First-principles data

[r²SCAN] Na2TlPSe4 (space group I-42m), at 2 GPa (remark: without LO-TO splitting): highest zone-center phonon frequency = 426 cm⁻¹
[HSE] SrAg2S2 (space group I41/amd), -2% uniaxial strain along [110] (remark: without LO-TO splitting): highest zone-center phonon frequency = 339 cm⁻¹
[GAM] PbRu2O6 (space group P-31m) (remark: without LO-TO splitting): highest zone-center phonon frequency = 584 cm⁻¹
[HSE] ZrHfGe2O8 (space group Immm), at 5 GPa (remark: without LO-TO splitting): highest zone-center phonon frequency = 848 cm⁻¹
[GGA-PBEsol] Ta4Cr3 (space group P6/mmm), +3.6% uniaxial strain along [0001] (remark: without LO-TO splitting): highest zone-center phonon frequency = 312 cm⁻¹
[MACE-MPA-0 (machine-learned potential)] CaNbNO2 (space group P4mm) (remark: without LO-TO splitting): highest zone-center phonon frequency = 788 cm⁻¹
[r²SCAN] RbZn4P2As (space group P4/mmm) (remark: without LO-TO splitting): highest zone-center phonon frequency = 313 cm⁻¹
[GGA-PBEsol] beta-TaNO (remark: without LO-TO splitting): highest zone-center phonon frequency = 829 cm⁻¹ [expt.: highest zone-centre phonon 835 cm⁻¹ (powder, Raman at ambient conditions)]
[r²SCAN] AuPAs (space group P3m1) (remark: without LO-TO splitting): highest zone-center phonon frequency = 288 cm⁻¹
[r2SCAN+D3(BJ)] COTe (space group R3m) (remark: without LO-TO splitting): highest zone-center phonon frequency = 1975 cm⁻¹
[rVV10] AlFBrI (space group R3m) (remark: without LO-TO splitting): highest zone-center phonon frequency = 333 cm⁻¹
[GGA-PBEsol] Nb3Rh (space group Pm-3n), +0.75% biaxial strain in the (001) plane (remark: without LO-TO splitting): highest zone-center phonon frequency = 283 cm⁻¹
[GGA-PBEsol] BeZn5SSe5 (space group Pm), at 1.5 GPa (remark: without LO-TO splitting): highest zone-center phonon frequency = 493 cm⁻¹
[GGA-PBEsol] Y2Fe2Ga (space group Immm) (remark: without LO-TO splitting): highest zone-center phonon frequency = 224 cm⁻¹
[SOGGA11] YZrSn4 (space group F-43m) (remark: without LO-TO splitting): highest zone-center phonon frequency = 198 cm⁻¹
[r²SCAN] C15 LaNi2 (remark: without LO-TO splitting): highest zone-center phonon frequency = 214 cm⁻¹